compound	space group	theory	cell volume per atom [Å³/atom]	experimental value
C	Fd-3m	MEAM (force field)	5.6	volume 5.67 Å³/atom (293 K, diffraction)
Rb2CdI4	I4/mmm	PBE+D3(BJ)	45.0	-